Formula  Symmetry  Case  experimental value  Theory  Remark  Result
ThOHCl  R-3m  -  -  HISS  -  calculated minimum direct energy gap 6.234 eV; mh* (harmonic average over directions) 0.923 m_0
RbKSe5  No. 8  (010) slab, 21.0 Å film  -  PBEsol  -  calculated minimum direct energy gap 0.694 eV
KNaLaNbO5  No. 129  (100) slab, 5.8 Å film  -  HSE12s  -  calculated minimum direct energy gap 4.351 eV
YScN2  No. 166  -  -  r²SCAN+SOC  -  calculated minimum direct energy gap 1.061 eV
ZrPtSSe3  Cm  sheet, 1 layer  -  HSE06+D3  -  calculated minimum direct energy gap 1.565 eV; mh* (harmonic average over directions) 0.444 m_0
Al5PAsSb3  No. 44  -  -  r²SCAN  -  calculated minimum direct energy gap 1.290 eV
InAl3P2As2  No. 8  (010) slab, 10.0 Å film  -  LDA  -  calculated minimum direct energy gap 1.259 eV
CsIF  No. 139  (110) slab, 6.2 Å film  -  PBEsol  -  calculated minimum direct energy gap 2.317 eV
h-boron nitride  No. 194  -  BN (hexagonal (layered), P63/mmc): smallest direct gap = 6.42 eV (film, 300 K, photocurrent excitation spectroscopy)  HSE06  -  calculated minimum direct energy gap 5.966 eV
H2InPO5  No. 2  (100) slab, 10.4 Å film  -  HSE06  -  calculated minimum direct energy gap 3.588 eV
potassium dichloroiodate(I)  No. 15  (001) slab, 17.3 Å film  -  sX-LDA  -  calculated minimum direct energy gap 3.105 eV
Rb2NaRhF6  Fm-3m  (110) surface, 9.0 Å film  -  LDA  -  calculated minimum direct energy gap 1.224 eV
Tl4ZrTe4  No. 12  -  -  r²SCAN  -  calculated minimum direct energy gap 0.656 eV
In3P2As  No. 5  (100) slab, 18.9 Å film  -  HSE06  -  calculated minimum direct energy gap 1.412 eV
Sn4GeTe5  No. 79  (100) slab, 4.9 Å film  -  HSE06  -  calculated minimum direct energy gap 0.861 eV
TaO2I  Cmcm  -  -  HSE06+D3  -  calculated minimum direct energy gap 1.890 eV
zinc metasilicate  No. 30  (010) slab, 10.8 Å film  -  GW (G0W0@PBEsol)  -  calculated minimum direct energy gap 5.346 eV
TiGa2F8  No. 12  (010) slab, 3.4 Å film  -  HSE06  -  calculated minimum direct energy gap 3.797 eV
α-ruthenium tetraphosphide  -  -  band gap = 0.38 eV (r, CdP4 type, powder, 300 to 500 K, thermal gap, twice the resistivity activation energy, resistivity vs temperature)  GW (G0W0@r²SCAN)  -  calculated minimum direct energy gap 1.390 eV
BaAgBiSe3  P21/m  (010) surface, 6.4 Å film  -  HSE06  -  calculated minimum direct energy gap 1.735 eV
Ba3Zn2P4  No. 12  (010) slab, 6.5 Å film  -  r²SCAN  doubtful: the gap is so narrow that the bands may be crossed or inverted  calculated minimum direct energy gap 0.086 eV
SrHOI  No. 186  (11-20) slab, 6.3 Å film  -  HSE06  -  calculated minimum direct energy gap 4.770 eV
CaZnAs  No. 12  (010) slab, 6.3 Å film  -  HSE06  -  calculated minimum direct energy gap 0.925 eV
InAlTe3  No. 9  -  -  r²SCAN+D3(BJ)-ATM  -  calculated minimum direct energy gap 1.528 eV